Computed values

TlWSbO$_{6}$ (Ima2, No. 46), temperature: 1200
functional: PET-MAD
average coefficient of linear thermal expansion between 300 K and 1200 K from MD simulations using a universal machine-learning potential: 4.9 ppm/K

LiCrO2 (Fd-3m)
functional: r2SCAN+U
largest site-resolved magnetic moment: 2.41 μ_B
J$_{s}$: 0.00 T
lowest energy among non-FM spin configurations, referenced to FM: -45.1 meV per magnetic atom
experimental value: LiCrO2 (R-3m): ordered moment 2.68 μB (for Cr, neutron diffraction)

LuCuS$_{2}$ (Pnma, No. 62)
functional: r2SCAN+rVV10
mass density: 6.47 g cm⁻³
energy above the convex hull of competing phases: 5 meV per atom
energy of cohesion: 5.28 eV/atom

Ni$_{2}$Cr$_{2}$O$_{7}$ (C2/m, No. 12)
functional: r2SCAN+U
E$_{form}$: -1.56 eV/atom

ZnNi$_{2}$(BO$_{3}$)$_{2}$ (Pnnm, No. 58)
functional: r2SCAN+U
largest site-resolved magnetic moment: 1.72 μ_B
J$_{s}$: 0.00 T
lowest energy among non-FM spin configurations, referenced to FM: -7 meV per magnetic atom

CrTiO$_{3}$F (Cc, No. 9)
functional: PBE
E$_{form}$: -2.65 eV/atom

tungsten(VI) dioxydibromide (WO$_{2}$Br$_{2}$) (Fmm2, No. 42)
functional: r2SCAN+rVV10
total magnetic moment per atom: 0.00 μB per atom

Ca₂EuO₆Ta (R3̄)
functional: r²SCAN
elastic shear modulus: 70 GPa
elastic modulus (E): 179 GPa

YZrCl$_{7}$ (R3, No. 146)
functional: r2SCAN+D4
V/N: 29.6 Å3/atom

AgBe2AlO4 (P-3m1)
functional: r²SCAN
E$_{form}$: -2.56 eV/atom

K$_{3}$AuPb$_{4}$ (Pmmn, No. 59)
functional: r2SCAN+rVV10
E$_{form}$: -0.32 eV/atom

Pr$_{4}$S$_{5}$F$_{2}$ (C2/m, No. 12)
functional: r²SCAN
mass density: 5.13 g cm⁻³
energy above the convex hull of competing phases: 150 meV per atom